tetragonal SrBa5Te2O12 (space group I41/a, no. 88)
functional: r²SCAN+rVV10
density: 6.33 g/cm³
energy above competing phases: 39 meV/atom
cohesive energy: 5.18 eV/atom

cubic Sn2CsCl6 (space group Fm-3m, no. 225)
functional: r²SCAN+rVV10
magnetic moment: 0.00 μB/atom

trigonal Sn2Mg6Sb (space group P-3m1, no. 164)
functional: r2SCAN meta-GGA
density: 3.59 g/cm³
energy above competing phases: 64 meV/atom
cohesive energy: 2.39 eV/atom
states at Fermi level: 0.28 per eV per atom

Cu2V2O7 (space group P21/c)
functional: r²SCAN+U
volume: 12.2 Å³/atom
experimental value: Cu2V2O7 (Fdd2): volume = 12.67 Å³/atom (diffraction)

orthorhombic Os2RuHf3 (space group Cmmm, no. 65)
functional: r2SCAN meta-GGA
formation energy: -0.83 eV/atom

triclinic Au2SbAsTe2 (space group P1, no. 1)
functional: r²SCAN+rVV10
shear modulus: 22 GPa
Young's modulus: 54 GPa

Rb2AgAlSb2 (space group Ibam)
functional: r²SCAN+rVV10
magnetic moment: 0.00 μB/atom

orthorhombic ZnCdTeBr2 (space group Imm2, no. 44)
functional: Meep, on r²SCAN with the gap of HSE06
wire-grid extinction ratio at 193 nm: 38.6 dB
wire-grid transmittance at 193 nm: 26 %

tetragonal Ta4Sr3KO12 (space group P4/mmm, no. 123)
functional: r2SCAN meta-GGA
volume: 13.0 Å³/atom

orthorhombic Pt2Ta (space group Immm, no. 71)
functional: r2SCAN meta-GGA
formation energy: -0.80 eV/atom

Cu5Be5Zn2 (space group P4mm)
functional: r2SCAN meta-GGA
width of the hyperbolic range of photon energy: 0.00 eV
chroma C*: 29
lightness L*: 85
redness a*: 19
yellowness b*: 22
least plasma energy over polarisations: 8.12 eV

rhombohedral Cr3FeO6 (space group R3, no. 146), (2-1-13)-oriented surface
functional: r²SCAN+U
surface energy: 1.86 J/m2

Lu3Cu3Sb4 (space group I-43d)
functional: HSE06 hybrid DFT
calculated band gap: 0.74 eV

rhombohedral Mg3H2O2 (space group R-3m, no. 166)
functional: HSE06 hybrid DFT
calculated band gap: 6.16 eV

rhombohedral Ti4Y2O11 (space group R-3c, no. 167)
functional: r2SCAN meta-GGA
magnetic moment: 0.00 μB/atom

LuPtP (space group F-43m)
functional: r²SCAN+rVV10
formation energy: -1.07 eV/atom

MgNi3O7 (space group P-1), (001) surface, no spin
functional: r2SCAN meta-GGA
remark: may be polar
surface energy: 0.72 J/m2

rhombohedral In3AuTe5 (space group R3, no. 146)
functional: r²SCAN+rVV10
density: 6.40 g/cm³
energy above competing phases: 30 meV/atom
cohesive energy: 3.03 eV/atom

Ce2Ta3Nb3S12 (space group R32)
functional: r2SCAN meta-GGA
formation energy: -1.61 eV/atom

orthorhombic Bi2SnCs5P (space group Pnma, no. 62)
functional: r²SCAN+rVV10
shear modulus: 6 GPa
Young's modulus: 15 GPa

wurtzite BeTe (space group P63mc, no. 186)
functional: HSE06 hybrid DFT
volume: 22.3 Å³/atom

trigonal Zr2YN3 (space group P-3m1, no. 164)
functional: r2SCAN meta-GGA
bulk modulus: 229 GPa

hexagonal GaInPtCa2As3 (space group P-6m2, no. 187), (10-14)-oriented surface
functional: r²SCAN+rVV10
surface energy: 1.01 J/m2

CsSmW2O8 (space group C2/c)
functional: r²SCAN+rVV10
remark: 4f levels left out
calculated band gap: 4.03 eV